{"formula": "TiSiC2", "sg": "#186", "xc": "PBE0", "computed electronic band gap [eV]": 2.57}
{"formula": "Sc2SeTe2", "case": "atomically thin sheet", "xc": "HSEsol", "computed electronic band gap [eV]": 1.41}
{"formula": "beta-gallium monoselenide", "case": "under biaxial strain of +2.4% in the (0001) plane", "xc": "PBEsol", "computed electronic band gap [eV]": 0.23, "experiment": "unstrained GaSe (P63/mmc): band gap = 2.0 eV"}
{"formula": "Mo2Se3Te", "sg": "#156", "case": "uniaxial strain ε = +0.5% along [11-20]", "xc": "PBE+D3(BJ)", "computed electronic band gap [eV]": 0.56, "experiment": "Mo2Se3Te (alloy, P63/mmc): optical gap = 1.42 eV (1 layer, photoluminescence peak)"}
{"formula": "Sn2TeSe", "sg": "#26", "case": "lattice fixed to that of Ge2TeSe", "xc": "vdW-DF-cx", "remark": "doubtful: a control may not isolate what it is meant to, or may not be quite as described", "computed electronic band gap [eV]": 0.00}
{"formula": "BaSrHf2O6", "sg": "#123", "xc": "HSE06@PBE", "computed electronic band gap [eV]": 5.37}
{"formula": "Hf3N4 (trihafnium tetranitride)", "sg": "#227", "xc": "PBE0", "computed electronic band gap [eV]": 2.61, "experiment": "Hf3N4 (I-43d): band gap = 2.05 eV (soft X-ray absorption and emission spectroscopy)"}
{"formula": "AgP2VSe6", "sg": "#5", "xc": "r2SCAN+rVV10", "remark": "doubtful: the gap is so narrow that the bands may be crossed or inverted", "computed electronic band gap [eV]": 0.11}
{"formula": "Cd4HfSnO8", "sg": "#10", "case": "under biaxial strain of +0.5% in the (010) plane", "xc": "mBJ", "computed electronic band gap [eV]": 2.61}
{"formula": "Ge5SiN8", "sg": "#216", "case": "under biaxial strain of -3% in the (001) plane", "xc": "HSE06@PBE", "computed electronic band gap [eV]": 2.85}
{"formula": "Ti2Sn", "sg": "#194", "case": "(0001)-plane biaxial strain: +1%, cell clamped out of plane", "xc": "TPSS", "computed electronic band gap [eV]": 0.00}
{"formula": "AlB3N3P", "sg": "Pmm2", "xc": "GFN1-xTB (tight binding)", "computed electronic band gap [eV]": 0.67}